orthorhombic Os1 P4 [C222₁]; r2SCAN; volume per atom: 15.6 Å³/atom
orthorhombic C1 Ca3 [Cmme]; r2SCAN; volume per atom: 28.8 Å³/atom
monoclinic Li1 S2 V1 [C2/m]; PBEsol; volume per atom: 14.4 Å³/atom; vs measured: Li1 S2 V1 (P-3m1): volume 15.19 Å³/atom (diffraction)
orthorhombic Nb1 Ta6 W5 [Immm], -1% biaxial strain in the (001) plane; PBEsol; volume per atom: 16.5 Å³/atom
tetragonal Ag1 Cr1 Li1 O4 [I-4]; WC; volume per atom: 14.4 Å³/atom
C8H8BrNO2 [P21]; r2SCAN+D3(BJ); volume per atom: 10.3 Å³/atom; vs measured: volume 10.97 Å³/atom (296 K, diffraction)
BaSr3Pt4Te4 [C2/m], -0.5% uniaxial strain along [010]; r2SCAN+D3(BJ)-ATM; volume per atom: 26.8 Å³/atom
monoclinic Co3 Mn1 Pt2 [C2/m]; r2SCAN (remark: doubtful); volume per atom: 13.3 Å³/atom
triclinic ordered MgTe₀.₂₅Se₀.₂₅S₂.₅ [P-1]; PBEsol; volume per atom: 20.7 Å³/atom
tetragonal Fe1 Ta7 [I4/mmm]; PBEsol; volume per atom: 16.6 Å³/atom
cubic O1 Pt1 Ti3 [Pm-3m]; SevenNet-0 (machine-learned potential); volume per atom: 13.8 Å³/atom
rhombohedral H6 Pb1 Pt1 [R-3m]; WC; volume per atom: 9.8 Å³/atom
tetragonal Cu1 Sb3 Zr2 [P-4m2]; PET-OMAD-S (machine-learned potential); volume per atom: 21.4 Å³/atom; vs measured: volume 22.51 Å³/atom (diffraction)
monoclinic Fe4 Ga1 Zn1 [C2/m], spins parallel; PBEsol; volume per atom: 11.7 Å³/atom
orthorhombic Pb1 Si3 Sn4 [Amm2]; MACE-MPA-0 (machine-learned potential); volume per atom: 29.8 Å³/atom
Co5PtAl6 [Cmmm]; EAM (force field); volume per atom: 13.2 Å³/atom
tetragonal ordered InAs₀.₈₇₅Sb₀.₁₂₅ [I-42m]; PBEsol; volume per atom: 29.0 Å³/atom
orthorhombic Au3 Cu1 [Pmmn]; MACE-MPA-0 (machine-learned potential); volume per atom: 16.8 Å³/atom; vs measured: Au3 Cu1 (Pm-3m): volume 15.58 Å³/atom (diffraction)
Sc5AgAu4 [P4/mmm]; PET-OMat-S (machine-learned potential); volume per atom: 19.8 Å³/atom
ZrSi7C3Ge5 [R3m]; PBEsol; volume per atom: 17.5 Å³/atom
tetragonal P1 Si1 Ti1 [P4/nmm], +1% uniaxial strain along [110]; r2SCAN; volume per atom: 14.9 Å³/atom
Ta4CoNi [F222]; EAM (force field); volume per atom: 15.6 Å³/atom
rhombohedral ordered Cs₀.₅Rb₀.₅BrF₂ [R-3m]; r2SCAN; volume per atom: 22.3 Å³/atom
orthorhombic Ba1 Cl1 N1 Pb1 [Pmm2], at 4.5 GPa; HSE06; volume per atom: 24.6 Å³/atom